Formula	Space group	System	measured	Theory	Remark	Calculated minimum direct energy gap [eV]
SiO2	Cc	-	SiO2 (P42/mnm): optical gap 8.75 eV (single crystal, 290 K, optical absorption threshold)	LDA	-	5.455
LaBa2SbO6	C2/m	at 6 GPa	-	HSE06@PBE	-	6.298
Ga2YLaO6	I-42m	-	-	HSE06	-	5.126
BaHI	P4/nmm	+3.38% shear strain between [100] and [001]	-	GW (G₀W₀@LDA)	-	3.783
Ge9Si	R3m	+2% uniaxial strain along [11-20]	-	HSEsol	-	0.755
V2AgLiCs4O8	Cm	+3% uniaxial strain along [100]	-	HSE06	-	4.690
Ga3AsSb2	I-4m2	-1.5% biaxial strain in the (001) plane	-	LAK	-	0.254
PbCd2ZnSe4	P3m1	at 1.5 GPa	-	PBE+D3(BJ)	-	1.002
vacancy-ordered double perovskite Cs2TeCl6	Fm-3m	+2% biaxial strain in the (001) plane, other dimensions held	-	HSE06@PBE	-	3.698
t-ZrO2	-	at 3 GPa	ZrO2 (tetragonal, P42/nmc): smallest direct gap 5.87 eV (film, nanostructure, 5 nm layers in Al2O3 nanolaminate, Al2O3 absorption subtracted, optical transmission and reflection)	HSE06	-	5.829
W2S3Se	P3m1	-	-	r²SCAN+rVV10	-	1.579
In2O3	C2/m	-	In2O3 (cubic, Ia-3): band gap 2.8 eV (direct)	HSE06	-	2.571
h-ScN	P63/mmc	-3% uniaxial strain along [0001]	unstrained ScN (rock-salt, Fm-3m): smallest direct gap 2.1 eV	r²SCAN	-	1.560
Pd3PtSe4S4	P-1	+1.5% biaxial strain in the (001) plane	-	HSE06	doubtful: the gap is so narrow that the bands may be crossed or inverted	0.660
ceria (CeO2)	-	+2% biaxial strain in the (111) plane	unstrained CeO2 (fluorite, Fm-3m): smallest direct gap 3.37 eV (powder, diffuse reflectance)	r²SCAN0	-	4.715
SnO2	P3121	-	SnO2 (rutile, P42/mnm): band gap 3.5 eV	HSE06@PBE	-	3.446
PbBaO3	Imma	-1% uniaxial strain along [100]	-	r²SCAN	-	0.279
SnS	-	two-dimensional crystal	-	PBE	-	1.434
GeS2	Pa-3	on the lattice of SnS2	-	optB88-vdW	-	0.821
MgO	F-43m	-	MgO (Fm-3m): band gap 7.67 eV (ground-state structure, not zinc-blende; at Γ)	SCAN	-	4.324
HfFe2BaO6	R3	-3.6% biaxial strain in the (0001) plane, other dimensions held	-	PBEsol	-	0.753
SnMgSi2O7	C2	+3.38% shear strain between [001] and [010]	-	LAK	-	4.121
hexagonal LiO	P63/mmc	+1.5% biaxial strain in the (0001) plane	unstrained LiO (P63/mmc): optical gap 3.0 eV (powder, 295 K, UV/Vis diffuse reflectance)	PBE0@PBE	-	5.266
rock-salt PbSe	-	-	smallest direct gap 0.29 eV (rocksalt, 300 K, direct)	r²SCAN+rVV10	-	0.564
AlGa2Sc3N6	Cm	at 16 GPa	-	HSEsol	-	3.274
GeSiO4	P-421m	+0.5% uniaxial strain along [001]	-	HSE06@PBE	-	4.898
AlGa7P8	P3m1	-	-	r²SCAN	-	1.857
Ge6SiO8	P63mc	on the lattice of Sn6SiO8	-	r²SCAN	-	3.264
CuAu-ordered Ga2SbAs	P-4m2	-	GaAs0.5Sb0.5 (alloy, F-43m): band gap 0.81 eV	r²SCAN	-	0.232
NbTaNa2O6	R3	-	-	HSE06@PBE	-	4.559
SnHfO4	P-4m2	-	-	GW (G₀W₀@PBE)	-	3.364
Hf3SrBa2O9	Cmmm	-	-	PBE	-	4.012